Within PBE+D3, MgTe2O5 (space group Pbcn) is found to have an enthalpy of formation of -1.5 eV/atom.
Within DFT (r2SCAN), antifluorite Li2S is found to have a cohesion energy of 3.55 eV/atom. In experiments on it, the cohesive energy is 3.59 eV per atom (heats of formation).
Within vdW-DF2, alpha-BiB3O6 (space group C2) is found to have a volume per atom of 12 Å3/atom. Experiment gives BiB3O6 (C2) a volume of 11.13 Å³/atom (diffraction).
Within r2SCAN+D3, CoB (space group Pnma) is found to have a lattice parameter a of 5.089 Å, a unit-cell edge length b of 3.034 Å and a lattice parameter c of 3.869 Å. When it is measured, a = 5.25, b = 3.042, c = 3.956 Å (powder X-ray diffraction, on the paper's own axes).
Within RPBE, In2EuAs2 (space group P63/mmc) is found to have an enthalpy of formation of -0.6 eV/atom.
Within PET-MAD (a learned potential that was trained on r2SCAN), at its own relaxed structure and not DFT's, Au2Lu (space group I4/mmm) is found to have an enthalpy of formation of -0.9 eV/atom.
Within rev-vdW-DF2, orthorhombic WTe2 (remark: without LO-TO splitting) is found to have a highest optical phonon frequency at Γ of 231 cm⁻¹.
lithiophilite (MnLiPO4) was studied in r2SCANh, where its lattice parameter a equals 10.394 Å, its unit-cell edge length b equals 6.080 Å and its lattice parameter c equals 4.714 Å. Experimentally, it has a = 10.456 Å (olivine, powder XRD, on the paper's own axes).
rock-salt SrSe (space group Fm-3m) was studied in rev-vdW-DF2, where its volume per atom equals 30 Å3/atom. Measurements on SrSe (Fm-3m) find a volume of 30.23 Å³/atom (diffraction).
columbite Nb2CoO6 was studied in PBE+U, where its high-frequency dielectric constant equals 5.75.
Within r2SCAN-L, pyrite CoS2 is found to have an enthalpy of formation of -0.5 eV/atom. In experiments on CoS2 (Pa-3), the formation enthalpy is -153.1 kJ/mol (cubic, 298 K).
hexagonal CuSe was studied in BEEF-vdW, with its ensemble's spread, where its enthalpy of formation equals -0.1 eV/atom. Experiment gives it a formation enthalpy of -39.5 kJ/mol (298 K).
Within DFT (r2SCAN), o-Fe7C3 (space group Pnma) is found to have a lattice parameter a of 4.499 Å, a unit-cell edge length b of 6.854 Å and a lattice parameter c of 11.805 Å. In experiments on it, a = 4.537, b = 6.892, c = 11.913 Å (diffraction, on the paper's own axes).
KSbSe2 (space group P-1) (using the r2SCAN-rVV10 relaxed structure) was studied in r2SCAN0, where its theoretical band gap equals 2.9 eV.
Within AM05, rock-salt MgS (space group Fm-3m) is found to have a volume per atom of 18 Å3/atom. In experiments on it, the volume is 17.61 Å³/atom (diffraction).
Within hybrid DFT (HSE06), rock-salt CoO (space group Fm-3m) (remark: without LO-TO splitting) is found to have a highest optical phonon frequency at Γ of 345 cm⁻¹. Experimentally, it has a highest zone-centre phonon of 335.2 cm⁻¹ (295 K, infrared reflectivity).